Nb2 O8 Ti1 V1 (Cmm2) by HSEsol => calculated E<sub>g</sub> 0.00 eV
NiRhCl6 (C2) by PBE+D3(BJ) => mean atomic volume 21.2 A^3/atom
Pd1 Si4 Ti3 (Pm), +2% biaxial strain in the (001) plane, other dimensions held by r²SCAN => nearest-neighbor distance averaged over all atoms 2.509 angstrom, min. Pd–1NN distance 2.527 angstrom, first-shell Pd bond distance (max.) 2.933 angstrom
AlB2-type titanium diboride (P6/mmm) by PBEsol => lowest zone-center optical phonon frequency (negative if imaginary) 525.5 cm⁻¹
Mo1 Te4 W1, nanosheet, +2.4% biaxial strain in its plane by PBEsol => nearest-neighbor distance averaged over all atoms 2.718 angstrom, thickness d from the bottommost to the topmost atom 3.547 angstrom, min. W–1NN distance 2.719 angstrom, first-shell W bond distance (max.) 2.722 angstrom
B2 Ca1 Ni2 (Fddd) by PBE => length of lattice vector a 5.729 angstrom, length of lattice vector b 9.088 angstrom, c lattice constant 9.661 angstrom
PdRuNi2Ge2Si2 (Pm), at 20 GPa by PET-OMat-S (machine-learned potential) => mean atomic volume 12.6 A^3/atom
Al1 Ga1 N1 P1 (P3m1), +0.8% biaxial strain in the (0001) plane by PBE => mean atomic volume 15.9 A^3/atom
WZrS4 (P-6m2) by r²SCAN (remark: doubtful) => average DOS within approximately ±0.2 eV of the Fermi level 0.145 states/eV per atom
Al2 Co1 Ir1 (P4/mmm) by CHGNet 0.3.0 (machine-learned potential) => mean atomic volume 12.7 A^3/atom
Ag2 Ca1 O2 (I4<sub>1</sub>/amd) by PBEsol => heat of formation -1.16 eV/atom
HfZrS2TeSe (Pm), -2.4% biaxial strain in the (001) plane by CHGNet 0.3.0+D3(BJ) (machine-learned potential) => mean atomic volume 23.8 A^3/atom
La1 Li1 O1 S1 (P4/nmm) by PBE+D3(BJ) => mean atomic volume 17.0 A^3/atom
ZnSe (zinc monoselenide), +3.6% biaxial strain in the (001) plane, other dimensions held by WC => hole effective mass (harmonic mean over directions) 0.201 m₀, energy difference ΔE with respect to the unstrained lattice 22.91 meV per atom, mean in-plane stress σ<sub>∥</sub> (positive = tensile) 4.225 GPa [measured: unstrained ZnSe (zincblende, F-43m): hole mass 0.6 m_e (300 K)]
α-Ga2O3 (R-3c), +2% biaxial strain in the (0001) plane by PBEsol => lowest zone-center optical phonon frequency (negative if imaginary) 146.2 cm⁻¹
Cu<sub>2</sub>O (red copper oxide) (Pn-3m) by vdW-DF-C09 => lowest zone-center optical phonon frequency (negative if imaginary) 77.87 cm⁻¹
altaite (lead monotelluride), +2.4% uniaxial strain along [001] by GW (G0W0 from PBE) => calculated E<sub>g</sub> 1.06 eV [measured: unstrained PbTe (cubic, Fm-3m): band gap 0.31 eV (298 K)]
Bi1 Sb1 Se3, nanosheet by PBEsol => EA 5.05 eV
YAlO<sub>3</sub> (yttrium monoaluminate) (I4/mcm) by PBE => length of lattice vector a 5.249 angstrom, c lattice constant 7.475 angstrom, calculated density 5.286 g cm⁻³, nearest-neighbor distance averaged over all atoms 1.979 angstrom, shortest interatomic distance involving Al 1.869 angstrom [measured: YAlO3 (perovskite, Pnma): density 5.37 g/cm³ (single crystal)]
KCu2VSe4 (Ama2), -1% biaxial strain in the (100) plane by MACE-MPA-0 (machine-learned potential) => mean atomic volume 25.7 A^3/atom [measured: unstrained KCu2VSe4 (Ama2): volume 24.37 Å³/atom (293 K, diffraction)]
In1 N2 Sc1 (C2/m) by PBE => lowest zone-center optical phonon frequency (negative if imaginary) 119.2 cm⁻¹
hcp copper (P6<sub>3</sub>/mmc), +0.75% biaxial strain in the (10-10) plane by PBEsol => c lattice constant 4.152 angstrom, calculated density 9.215 g cm⁻³, nearest-neighbor distance averaged over all atoms 2.514 angstrom, min. Cu–1NN distance 2.514 angstrom, first-shell Cu bond distance (max.) 2.542 angstrom, lattice strain perpendicular to the (10-10) planes -0.724 % [measured: unstrained Cu (cubic, Fm-3m): density 8.96 g/cm³ (298 K)]
Mg1 O3 Sn2 (P4/nmm) by rev-vdW-DF2 => heat of formation -1.79 eV/atom
Al5 In3 Sb8 (P3m1) by PBEsol => mean atomic volume 31.2 A^3/atom